Calculations on the (100) face of OsRuAl4 (space group C2/m, monoclinic) (12.5 Å film) with GGA-PBEsol yield a work function φ of 3.1 eV.
Calculations on the (110) face of IrNiCuAl3 (space group P4mm, tetragonal) (8.4 Å film) with BLYP yield an average DOS within approximately ±0.2 eV of the Fermi level of 0.386 states/eV per atom.
Calculations on Ge3C (space group P-4m2, tetragonal) with GFN1-xTB (tight binding) yield an average DOS within approximately ±0.4 eV of the Fermi level of 0.084 states/eV per atom and an enthalpy of mixing ΔH_mix with respect to pure Fd-3m carbon and Fd-3m germanium of 783.0 meV atom⁻¹.
With PBE+D3(BJ), we obtain for a substitutional As impurity at the Se site (AsSe) (next to 3 Mo) in TiMoSe4 (space group P-6m2, hexagonal) (1 in 16) an a-axis lattice constant of 3.367 angstrom, a c of 12.31 angstrom, an average of the 3 shortest interatomic distances from the doping site of 2.545 angstrom and a change in average atomic volume of -0.657 %.
With SevenNet-0 (machine-learned potential), we obtain for a substitutional Al impurity at the Pd site (AlPd) in L12 ScPd3 (space group Pm-3m, cubic) (1 in 24) a substitutional energy of -0.5 eV.
Measurements on Nb2O5 (phase not stated) find an ionisation energy of 7.79 eV. With HSE06@PBE, we obtain for the (010) face of Nb2O5 (space group Pmmn, orthorhombic) (6.4 Å film) an ionisation energy of 7.0 eV.
Calculations on the (100) face of HgIn2 (space group I4/mmm, tetragonal) (5.1 Å film) with GGA-PBEsol yield a computed bandgap of 0.0 eV.
Calculations on the (001) surface of MoPt2 (space group Immm) (16.5 Å film) with GGA-PBEsol yield a work function φ of 5.5 eV.
Calculations on the (11-20) surface of AgInGe2O6 (space group R-3) (7.8 Å film) with GGA-PBEsol yield an EA of 5.4 eV.
Calculations on a substitutional P impurity at the N site (PN) in In4AsN3 (space group P-43m, cubic) (1 in 12) with DFT-LDA (remark: doubtful: it includes the strain energy of another functional's geometry) yield a substitutional energy of -0.2 eV.
With DFT-LDA, we obtain for the (11-20) face of MgSnSTe (space group R3m, rhombohedral) (14.2 Å film) a surface energy σ of 0.5 J/m2.
With PET-MAD-S 1.6 (machine-learned potential), we obtain for MgZn3Se4 (space group P-43m, cubic) a polycrystalline transverse sound velocity of 2.345 km/s and a Debye temperature ΘD from the average sound velocity of 272.1 K.
With GGA-PBEsol, we obtain for GeSnSi4N8 (space group Pm, monoclinic) (remark: doubtful) a directional harmonic mean hole mass ⟨1/mh*⟩⁻¹ of 1.586 m_e.
With GGA-PBE, we obtain for a substitutional As impurity at the C site (AsC) (next to 4 Si) in SnSi7C8 (space group F-43m, cubic) (12.5% As) a computed E_LUMO − E_HOMO of 0.000 eV.
Calculations on the (0001) face of InGaO3 (space group R-3, rhombohedral) (19.1 Å film) with HSE06@PBE yield an ionisation energy of 7.4 eV.
With r2SCAN+rVV10, we obtain for a two-dimensional crystal of NaLiNb2Br12 (space group Pc, monoclinic) (1 layer) an energy of cleavage of 0.3 J/m2.
With GGA-PBE, we obtain for the (11-20) face of CdZnS2 (space group P3m1, trigonal) (3.9 Å film) a surface energy σ of 0.2 J/m2.
Calculations on YIn2AlO6 (space group R3, rhombohedral) with SevenNet-0 (machine-learned potential) yield a K0 of 160 GPa.
Calculations on a substitutional Zr impurity at the Hf site (ZrHf) (next to 5 S and 1 Se) in a sheet of Hf3S4Se2 (1 in 9) with HSE06@PBE yield a computed max. energy gap near EF of 1.685 eV and a computed E_LUMO − E_HOMO of 1.685 eV.
With MS2, we obtain for the (001) face of Ga2Al2GeO8 (space group C2/m, monoclinic) (7.6 Å film) an EA of 5.3 eV.
Calculations on a neutral Ga vacancy (VGa) (site 3 of 3) in InGa3N4 (space group P3m1, trigonal) (32-atom cell, from the pure elements) with r2SCAN meta-GGA yield a ΔEf of 6.7 eV.
With r2SCAN+SOC, we obtain for the (11-20) surface of SrPtZnGa (space group R3m) (6.5 Å film) an average DOS within approximately ±0.2 eV of the Fermi level of 0.367 states/eV per atom.
With MACE-MPA-0 (machine-learned potential), we obtain for the (10-10) surface of MoP (space group P63/mmc) (11.1 Å film) a surface energy σ of 1.6 J/m2.
With GGA-PBEsol, we obtain for ScBiAlGaO6 (space group R3, rhombohedral) an electron effective mass m* of 0.71 m_e.
With GGA-PBEsol, we obtain for a substitutional In impurity at the Cr site (InCr) in NbMo2CrN4 (space group P-6m2, hexagonal) (1 in 4) an a-axis lattice constant of 2.854 angstrom, a c of 11.15 angstrom, an average of the 6 shortest interatomic distances from the doping site of 2.218 angstrom and a change in average atomic volume of 3.344 %.
Experiment gives Si (Fd-3m) a shear modulus of 63.7 GPa (300 K, sqrt(C44(C11-C12)/2) from single-crystal constants), a Young's modulus of 160 GPa (298 K), a C11 of 165.6 GPa (300 K), a C12 of 63.9 GPa (diamond cubic, single crystal, 300 K, picosecond acoustics phonon imaging), a C44 of 80.36 GPa and a Poisson's ratio of 0.22 (polycrystal, polysilicon). With GGA-PBE, we obtain for diamond cubic Si (space group Fd-3m) a GH of 65.38 GPa, a Hill-averaged Young's modulus of 157.2 GPa, a C11 of 155.4 GPa, a C12 of 54.22 GPa, a C44 of 77.64 GPa and a νH of 0.202.
With r2SCAN meta-GGA, we obtain for a neutral Nb-on-Ti antisite (NbTi) in TiNbN2 (space group I4_1/amd, tetragonal) (32-atom cell) a mean outward NN displacement Δr around the defect of 0.054 angstrom and a largest atomic shift in the host crystal of 0.067 angstrom.
Calculations on SiSn (space group P3m1) with r2SCAN+rVV10 yield an average DOS within approximately ±0.4 eV of the Fermi level of 0.147 states/eV per atom.
With GGA-PBE, we obtain for the (11-20) face of InAl2As3 (space group P3m1, trigonal) (4.1 Å film) (remark: doubtful: it includes the strain energy of another functional's geometry) a surface energy σ of 0.5 J/m2.
With GGA-PBE, we obtain for the (11-20) face of InB3P2Sb2 (space group R3m, rhombohedral) (9.3 Å film) a surface energy σ of 0.5 J/m2.
Calculations on Ca2TiMnO6 (space group P4/mmm, tetragonal) with LDA+U yield a maximum local spin moment of 2.752 Bohr magnetons.
With HSEsol, we obtain for the (11-20) face of GeSi2 (space group P3m1, trigonal) (5.8 Å film, hydrogen-capped) a computed bandgap of 2.1 eV.